Calculated properties

HSE06+D3 run on triclinic C10H2F4O2Te [P-1, No. 2] finished: density = 2.442 g/cm³, mean distance to the nearest neighbour = 1.325 Å, lattice constant a = 5.754 Å, lattice constant b = 9.229 Å, lattice constant c = 10.65 Å, mean distance from the Te site to its 2 nearest neighbours = 2.045 Å
rVV10 run on chlorothiazide form I (C7H6ClN3O4S2) (remark: doubtful: the cell isn't fully relaxed) finished: volume = 11.3 Å³/atom [experimental value: volume 11.34 Å³/atom (130 K, diffraction)]
r2SCAN+SOC run on cubic VS2 (vanadium disulfide) [Fd-3m, No. 227] finished: density of states within about 0.4 eV of the Fermi level = 0.668 states/eV per atom, largest spin moment on one atom = 1.172 μB, largest orbital moment on one atom, in size = 0.024 μB
r²SCAN run on Ru2AgCu4 [R3m], +0.75% biaxial strain in the (0001) plane finished: lattice constant a = 2.662 Å, lattice constant c = 45.21 Å, density = 10.13 g/cm³, mean distance to the nearest neighbour = 2.567 Å, shortest distance from Ru to its first shell of neighbours = 2.611 Å, longest distance from Ru to its first shell of neighbours = 2.893 Å
PBEsol run on Ru2NiCu5 [C2/m], at 20 GPa finished: density of states within about 0.2 eV of the Fermi level = 0.764 states/eV per atom
r2SCAN+D3(BJ) run on monoclinic HgHO [C2/m, No. 12] finished: calculated band gap = 0.40 eV
WC run on Rh5Pd [P-3m1] finished: calculated band gap = 0.00 eV
PET-OMat-S (machine-learned potential) run on Nb2WCo4Ag [Pmmm], +1.5% uniaxial strain along [100] finished: volume = 13.9 Å³/atom
PBEsol run on orthorhombic MnFe8Ni3 [Pmmm, No. 47] finished: volume = 11.1 Å³/atom
PBEsol run on trigonal ordered W0.5Mo0.5Se3 [P3m1, No. 156] finished: formation energy = 0.17 eV/atom
PBEsol run on trigonal SrOsFeO6 [P-31m, No. 162] (remark: not the ground state) finished: calculated band gap = 0.00 eV
r²SCAN run on B2 IrAl [Pm-3m] finished: calculated band gap = 0.00 eV
PBEsol run on rhombohedral LaCdPSe [R-3m, No. 166] finished: lowest optical phonon at the zone centre (negative if imaginary) = 34.87 cm⁻¹
GFN1-xTB (tight binding) run on orthorhombic B3P2As [Pmm2, No. 25] (remark: doubtful) finished: electron effective mass = 0.41 m_e
PBEsol run on Ni2Ge [P4/nmm] finished: density of states within about 0.2 eV of the Fermi level = 0.266 states/eV per atom
r2SCAN+D3(BJ) run on triclinic CH3N3O2Se [P-1, No. 2] finished: volume = 11.6 Å³/atom
PBEsol run on B2 lanthanum antimonide finished: density of states within about 0.2 eV of the Fermi level = 0.859 states/eV per atom, mean Fermi velocity = 3.537 10⁵ m/s
PBEsol run on monoclinic Mg3Pt2Ga4 [C2/m, No. 12] finished: calculated band gap = 0.00 eV
HISS run on Mg5Ag6Cd [Immm] finished: density of states within about 0.4 eV of the Fermi level = 0.235 states/eV per atom
SOGGA11 run on tetragonal Co2PtNi [P4/mmm, No. 123] finished: orbital moment of the most magnetic element = 0.105 μB
rev-vdW-DF2 run on Y3Zn2Ga [P-3m1], +1.6% biaxial strain in the (0001) plane finished: density of states within about 0.2 eV of the Fermi level = 0.926 states/eV per atom
SevenNet-0 (machine-learned potential) run on tetragonal Ag2ZnSiO4 [I-4, No. 82] finished: shear modulus (Hill average) = 14.70 GPa, Young's modulus (Hill average) = 42.04 GPa, elastic constant C11 = 127.5 GPa, elastic constant C12 = 101.4 GPa, elastic constant C13 = 87.20 GPa, elastic constant C33 = 105.5 GPa
SevenNet-0 (machine-learned potential) run on monoclinic CuNbO3 [C2/m, No. 12], +3% uniaxial strain along [100] finished: energy relative to the unstrained cell = 2.052 meV/atom, uniaxial stress, positive in tension = 1.509 GPa
HSE06 run on monoclinic PtZrTiSe6 [Cm, No. 8] finished: calculated smallest direct gap = 1.055 eV